First-principles data

formula	symmetry	case	functional	remark	result	measured
SrAl2SnO6	R32	-	LDA	-	energy of formation -2.90 eV/atom	-
Ga3BP4	Amm2	-	HSE06	-	energy of formation -0.32 eV/atom	-
MnPdSeS3	Cm	+1.6% uniaxial strain along [010]	LDA	-	largest spin moment on one atom 2.660 μB	-
NaTaF₆	P4₂/mcm, #132	-	HSE06	-	computed band gap 8.49 eV	-
Mg₄RuAu₃	P4/mmm, #123	-	BEEF-vdW	-	volume 17.7 Å³/atom	-
CoRh	P3̄m1, #164	-	PET-OMat-S (machine-learned potential)	-	elastic constant C44 85.19 GPa; Poisson's ratio (Hill average) 0.281; longitudinal speed of sound in a polycrystal 5.713 km/s; transverse speed of sound in a polycrystal 3.152 km/s; elastic Debye temperature 448.4 K	-
Fe2Co2Ga	R-3m	-	HSE03	-	computed band gap 0.00 eV	-
Lu₂GeO₂	I4/mmm, #139	-	MACE-MPA-0 (machine-learned potential)	-	lowest optical phonon at the zone centre (negative if imaginary) 40.84 cm⁻¹	-
SrFeRuO₆	P3̄1m, #162	-	PBEsol	doubtful: the run may have ended in a false, metastable or unconverged electronic or spin state	density of states within about 0.4 eV of the Fermi level 0.441 states/eV per atom; spin polarisation near the Fermi level -20.32 %	-
Pb₃Fe₂O₄Cl₂	I4/mmm, #139	-	PET-OMat-S (machine-learned potential)	without LO-TO splitting	top optical phonon 491 cm-1	-
Sc₄Bi₃Se	Pm3̄m, #221	Immm ordered phase, 50% dissimilar pairs	r2SCAN	-	energy of formation -1.05 eV/atom	-
AgPt7	R-3m	at 7.5 GPa	EAM (force field)	-	volume 14.7 Å³/atom	-
TaS₂	Pa3̄, #205	-	MS-PBEl	doubtful: it includes the strain energy of another functional's geometry	energy of formation -0.46 eV/atom	TaS2 (P63/mmc): formation enthalpy = -354 kJ/mol (powder, Kubaschewski's thermochemical tables)
ZnGa₂S₄	P3̄m1, #164	pressure: 2 GPa	HSE06+D3	-	computed smallest direct gap 1.734 eV; hole mass (harmonic mean over directions) 0.555 m_e	-
Mg₂ZnBN₃	P6₃/mmc, #194	-2.25% biaxial strain parallel to (0001)	DD-PBE0	-	computed band gap 2.53 eV	-
Ir₃Te₄	R3̄m, #166	-1.6% biaxial strain parallel to (112̄0)	r2SCAN	-	density of states within about 0.2 eV of the Fermi level 0.829 states/eV per atom; energy relative to the unstrained cell 3.226 meV/atom; mean in-plane stress, positive in tension -1.547 GPa	-
Sn₂Pb₇Si	Cm, #8	-	r²SCAN+rVV10	-	density of states within about 0.2 eV of the Fermi level 0.202 states/eV per atom	-
TiNb₃O₈	P3̄m1, #164	-	r²SCAN+D3(BJ)	-	volume 12.4 Å³/atom	-
Pb₅SnZnSe₇	R3m, #160	-	GFN1-xTB (tight binding)	-	volume 25.0 Å³/atom	-
BaSrMg5Cu5	Pmmm	-	PBEsol	-	energy of formation -0.03 eV/atom	-
Re3Pt12Cu	P4/mmm	-	r²SCAN+rVV10	-	energy of formation 0.02 eV/atom	-
Ca₂LuAgTe₄	P2/m, #10	-	PET-MAD-S 1.6 (machine-learned potential)	-	energy of formation -1.42 eV/atom	-
ScWMo4	C2/m	-	PBEsol	-	volume 15.9 Å³/atom	-
PtCu₁₅	P6̄m2, #187	-	HSE12s	-	computed band gap 0.00 eV	-